Calculated properties

A sheet of SnGeBi4Te8 (+2% uniaxial strain along a shortest lattice vector) was studied in WC, where its ionization potential (IP) equals 5.02 eV. MgGeO2 (space group Amm2) (P = 10 GPa) was studied in DFT-PBE, where its calculated lowest direct band-gap energy E_dir equals 1.349 eV. Within r2SCAN+D4, Cd3Se2Te (space group P3m1) (ordered, space group P3m1, 17% unlike pairs) is found to have a calculated VBM–CBM gap of 0.50 eV. Within DFT-PBE, Sc6AlInN8 (space group P2/m) (under uniaxial strain of -0.5% in the [010] direction) is found to have a volume of 11.3 Å3/atom. Within DFT (r2SCAN), GeSi4C (space group P3m1) is found to have a volume of 17.2 Å3/atom. BaVSe3 (space group P63/mmc) (spins ferromagnetic) was studied in DFT (LDA), where its density of states within about 0.2 eV of the Fermi energy equals 0.850 states/eV per atom, its spin polarisation near the Fermi level equals 70.68 % and its largest local magnetic moment (spin contribution) equals 0.810 μB. Within RPBE, MoFeB2 (space group Pmc21) is found to have a density of states within about 0.2 eV of the Fermi energy of 0.578 states/eV per atom, a spin polarisation near the Fermi level of -36.79 % and a largest local magnetic moment (spin contribution) of 1.648 μB. w-BN (space group P63mc) (+2.4% biaxial strain in the (0001) plane) was studied in non-SCC DFTB (tight binding), where its lowest q = 0 optical phonon frequency ν_opt (minus sign if imaginary) equals 455.9 1/cm. Experiment gives unstrained SiC (F-43m) a volume of 10.35 Å³/atom (diffraction). 3C-SiC (space group F-43m) (-2% biaxial strain in the (111) plane) was studied in DFT-PBEsol, where its volume equals 10.0 Å3/atom. LaCoO2S (space group Pmm2) was studied in DFT-PBEsol, where its magnetic moment per atom equals 0.09 μB per atom. Within HSE06@PBE, Ca4Al2TaNbO12 (space group I4/mmm) is found to have a calculated lowest direct band-gap energy E_dir of 3.309 eV. Cs2AuInBr6 (space group I4/mmm) was studied in MACE-MPA-0 (machine-learned potential) (remark: without LO-TO splitting), where its highest optical phonon frequency at Γ equals 208 1/cm. Within SevenNet-0 (machine-learned potential), CsAg2I3 (space group Cmcm) is found to have a GH of 3.24 GPa, a polycrystalline Young's modulus (Hill) of 8.62 GPa, an isotropic Poisson ratio (VRH) of 0.331, a polycrystalline P-wave velocity of 1.672 km s⁻¹, a S-wave velocity of the polycrystalline material of 0.840 km s⁻¹ and a Debye temperature (elastic) of 79.46 K. Ni6Li6Zn2SnGe (space group Fmm2) was studied in PET-OMat-S (machine-learned potential), where its ΔEf equals -0.19 eV atom⁻¹. Within PET-OMat-S (machine-learned potential), BaScInSi2 (space group Cmmm) is found to have a volume of 25.1 Å3/atom. Measurements on AuMnSb (F-43m) find an ordered moment of 4.2 μB (for Mn). AuMnSb (space group P4/nmm) was studied in DFT-PBEsol, where its density of states within about 0.2 eV of the Fermi energy equals 0.547 states/eV per atom, its spin polarisation near the Fermi level equals -14.06 % and its largest local magnetic moment (spin contribution) equals 3.344 μB.